When monoclinic CoNi3Al4 (Pm, monoclinic) is calculated with DFT (PBEsol), the crystal density is 5.977 g cm⁻³, the mean nearest-neighbour distance is 2.406 Å, the cell parameter a is 4.939 Å, the cell length b is 3.848 Å, the lattice parameter c is 5.265 Å and the β (conventional cell) is 107.8 °.

We ran rev-vdW-DF2 on AlInN2 (P3m1) and found that its crystal density is 5.752 g cm⁻³, its mean nearest-neighbour distance is 1.996 Å, its cell parameter a is 3.239 Å, its lattice parameter c is 16.19 Å and its average distance from the In site to its first coordination shell is 2.126 Å.

We ran DFT (PBE) on ErAs (F-43m) and found that its crystal density is 5.907 g cm⁻³, its mean nearest-neighbour distance is 2.807 Å, its cell parameter a is 6.482 Å and its minimum distance from Er to any other atom is 2.807 Å.

When monoclinic HfZrNb2N4 (P2/m, monoclinic) is calculated with DFT (PBEsol), the crystal density is 9.645 g cm⁻³, the mean nearest-neighbour distance is 2.216 Å, the cell parameter a is 5.437 Å, the cell length b is 3.151 Å, the lattice parameter c is 5.454 Å and the β (conventional cell) is 109.6 °.

When orthorhombic PbTiO2Se (Pmm2, orthorhombic) is calculated with DFT (PBEsol), the crystal density is 6.945 g cm⁻³, the mean nearest-neighbour distance is 2.151 Å, the cell parameter a is 3.696 Å, the cell length b is 5.046 Å, the lattice parameter c is 4.692 Å and the average Se-site bond length (2 nearest neighbors) is 2.569 Å.

When trigonal HfSi4C5 (P3m1, trigonal) is calculated with DFT (PBEsol), the crystal density is 5.134 g cm⁻³, the mean nearest-neighbour distance is 1.916 Å, the cell parameter a is 3.152 Å, the lattice parameter c is 13.19 Å and the average Hf-site bond length (4 nearest neighbors) is 2.101 Å.

We ran DFT (PBEsol) on monoclinic SbAl2PAs2 (Cm, monoclinic) and found that its crystal density is 3.962 g cm⁻³, its mean nearest-neighbour distance is 2.435 Å, its cell parameter a is 13.10 Å, its cell length b is 3.948 Å, its lattice parameter c is 6.048 Å and its β (conventional cell) is 107.2 °.

We ran DFT (PBEsol) on rhombohedral GeSn4 (R-3m, rhombohedral) and found that its crystal density is 5.608 g cm⁻³, its mean nearest-neighbour distance is 2.722 Å, its cell parameter a is 4.507 Å, its lattice parameter c is 55.30 Å and its average Sn-site bond length (4 nearest neighbors) is 2.778 Å.

We ran rev-vdW-DF2 on monoclinic SbBN2 (C2/m, monoclinic) and found that its crystal density is 5.465 g cm⁻³, its mean nearest-neighbour distance is 1.718 Å, its cell parameter a is 14.17 Å, its cell length b is 2.873 Å, its lattice parameter c is 4.829 Å and its β (conventional cell) is 96.86 °.

When orthorhombic Fe2CoNi (Pmmm, orthorhombic) is calculated with DFT (PBEsol), the crystal density is 8.818 g cm⁻³, the mean nearest-neighbour distance is 2.472 Å, the cell parameter a is 2.490 Å, the cell length b is 3.469 Å, the lattice parameter c is 5.000 Å and the average Ni-site bond length (12 nearest neighbors) is 2.483 Å.

When orthorhombic Ni2W3 (Immm, orthorhombic) is calculated with DFT (PBEsol), the crystal density is 16.25 g cm⁻³, the mean nearest-neighbour distance is 2.593 Å, the cell parameter a is 2.627 Å, the cell length b is 3.827 Å, the lattice parameter c is 13.59 Å and the average Ni-site bond length (14 nearest neighbors) is 2.811 Å.

When orthorhombic PtGe3S2Se2 (Imm2, orthorhombic) is calculated with DFT (PBE), the crystal density is 6.627 g cm⁻³, the mean nearest-neighbour distance is 2.573 Å, the cell parameter a is 5.421 Å, the cell length b is 5.463 Å, the lattice parameter c is 10.74 Å and the average Pt-site bond length (5 nearest neighbors) is 2.631 Å.

When tetragonal Ru2Co2Cu3Al7 (P4mm, tetragonal) is calculated with DFT (PBE), the crystal density is 6.401 g cm⁻³, the mean nearest-neighbour distance is 2.540 Å, the cell parameter a is 2.968 Å, the lattice parameter c is 20.61 Å and the average distance from the Co site to its first coordination shell is 2.636 Å.

We ran DFT (PBE) on cubic Ba4Sn3PbO12 (Im-3m, cubic) and found that its crystal density is 7.153 g cm⁻³, its mean nearest-neighbour distance is 2.269 Å, its cell parameter a is 8.461 Å and its average Pb-site bond length (6 nearest neighbors) is 2.169 Å.

We ran DFT (PBE) on hexagonal close-packed elemental lead and found that its crystal density is 10.91 g cm⁻³, its mean nearest-neighbour distance is 3.533 Å, its cell parameter a is 3.533 Å, its lattice parameter c is 5.834 Å and its average Pb-site bond length (12 nearest neighbors) is 3.546 Å. Experimentally, it has a = 3.48, c = 5.59 Å (diffraction). Experimentally, Pb (fcc, Fm-3m) has a density of 11.4 g/cm³ (298 K).

We ran DFT (LDA) on BiSb (P63mc) and found that its crystal density is 7.002 g cm⁻³, its mean nearest-neighbour distance is 2.945 Å, its cell parameter a is 5.255 Å, its lattice parameter c is 6.559 Å and its minimum distance from Bi to any other atom is 2.945 Å. Experiment gives BiSb (R-3m) a density of 8.392 g/cm³ (284.15 K, specific gravity of Bi-Sb alloy).

When cubic trilithium bismuthide (+2.4% biaxial strain in the (001) plane) is calculated with DFT (PBEsol), the crystal density is 5.093 g cm⁻³, the mean nearest-neighbour distance is 2.899 Å, the shortest center-to-vertex distance in the Li coordination polyhedron is 2.899 Å, the maximum first-shell Li–neighbour separation r_max is 2.899 Å and the perpendicular strain ε⊥ along the (001) normal is -2.585 %. In the lab, unstrained Li3Bi (cubic, Fm-3m) shows a density of 4.98 g/cm³.

We ran PBE+D3(BJ) on monoclinic AgH4BiO4 (P2/m, monoclinic) and found that its crystal density is 5.708 g cm⁻³, its mean nearest-neighbour distance is 1.267 Å, its cell parameter a is 4.586 Å, its cell length b is 3.761 Å, its lattice parameter c is 6.493 Å and its β (conventional cell) is 91.69 °.

We ran PBE+D3(BJ) on trigonal AgBiNF (P3m1, trigonal) and found that its crystal density is 7.932 g cm⁻³, its mean nearest-neighbour distance is 2.208 Å, its cell parameter a is 3.510 Å, its lattice parameter c is 6.866 Å and its average Ag-site bond length (3 nearest neighbors) is 2.103 Å.

We ran DFT (PBEsol) on orthorhombic lutetium orthotantalate (LuTaO4) (Pnc2, orthorhombic) and found that its crystal density is 9.420 g cm⁻³, its mean nearest-neighbour distance is 1.956 Å, its cell parameter a is 5.219 Å and its lattice parameter c is 5.704 Å. Experimentally, LuTaO4 (phase not stated) has a density of 9.75 g/cm³.

We ran DFT (PBEsol) on cubic TlPbBr3 (Pm-3m, cubic) and found that its crystal density is 5.478 g cm⁻³, its mean nearest-neighbour distance is 3.153 Å, its cell parameter a is 5.823 Å and its average Tl-site bond length (12 nearest neighbors) is 4.117 Å.

When monoclinic Zr4S7Se (Pm, monoclinic) is calculated with PBE+D3(BJ), the crystal density is 4.112 g cm⁻³, the mean nearest-neighbour distance is 2.564 Å, the cell parameter a is 6.321 Å, the cell length b is 3.651 Å, the lattice parameter c is 11.70 Å and the β (conventional cell) is 90.04 °.

We ran DFT (PBEsol) on trigonal PbHg2STe2 (P3m1, trigonal) and found that its crystal density is 7.255 g cm⁻³, its mean nearest-neighbour distance is 2.775 Å, its cell parameter a is 4.443 Å, its lattice parameter c is 11.99 Å and its average Pb-site bond length (4 nearest neighbors) is 3.037 Å.

We ran DFT (PBEsol) on monoclinic Pb2Bi2Te5 (Cm, monoclinic) and found that its crystal density is 7.788 g cm⁻³, its mean nearest-neighbour distance is 3.063 Å, its cell parameter a is 14.05 Å, its cell length b is 6.325 Å, its lattice parameter c is 9.926 Å and its β (conventional cell) is 134.7 °. In experiments on Pb2Bi2Te5 (Pb2Bi2Se5 type, P-3m1), the density is 8.1 g/cm³ (film, from lattice parameters, electron diffraction).